Formula & Space group & Case & observed & Functional & Volume [Å3/atom] \\
\hline
cinnabar-type HgTe & - & biaxially strained by +0.75% in the (0001) plane & unstrained HgTe (F-43m): volume = 33.85 Å³/atom (diffraction) & GGA-PBEsol & 30.1 \\
Ba2CoCuO6 & P-3m1 & -3% uniaxial strain along [0001] & - & GGA-PBEsol & 12.9 \\
Sn2Si3C4Ge & P3m1 & -2.25% biaxial strain in the (0001) plane & - & rev-vdW-DF2 & 14.0 \\
lanthanum ruthenium bismuth oxide (LaRu₂BiO₆) & R32, No. 155 & - & - & WC & 12.1 \\
Cd2GaIn3O8 & R-3m & - & - & MACE-MPA-0 (machine-learned potential) & 13.8 \\
hexagonal La₂O₂S & - & biaxially strained by +2.4% in the (10-10) plane & unstrained La2O2S (P-3m1): volume = 19.70 Å³/atom (diffraction) & SevenNet-0 (machine-learned potential) & 20.4 \\
Zr₂Pb₂P₃Cl₃ & P-6m2, No. 187 & - & - & r2SCAN+SOC & 23.0 \\
PbGe7 & Amm2 & - & - & r²SCAN & 25.1 \\
tungsten gallium sulfide (W₄GaS₈) & F-43m, No. 216 & biaxially strained by +1.5% in the (001) plane & - & GGA-PBE & 18.4 \\
H₂CdGeO₄ & Pm, No. 6 & biaxially strained by -2% in the (001) plane & - & GGA-PBEsol & 8.7 \\
Al₃B₃N₄P₂ & Amm2, No. 38 & - & - & PBE+D3(BJ) & 13.0 \\
chromium tantalum sulfide (CrTaS₄) & P-6m2, No. 187 & at a pressure of 2 GPa & - & rev-vdW-DF2 & 17.0 \\
NbSeTe & P3m1 & +0.75% biaxial strain in the (0001) plane & - & PBE+D3(BJ) & 22.9 \\
MgRuSn₄ intermetallic & I4/mcm, No. 140 & biaxially strained by +1.2% in the (001) plane & unstrained MgRuSn4 (I4/mcm): volume = 21.21 Å³/atom (diffraction) & PET-OMat-S (machine-learned potential) & 22.7 \\
scandium platinum boride (ScPt₃B) & Pm-3m, No. 221 & - & - & SCAN & 14.7 \\
NaGa₄ intermetallic & I4/mmm, No. 139 & - & volume = 20.17 Å³/atom (diffraction) & MACE-MPA-0 (machine-learned potential) & 21.0 \\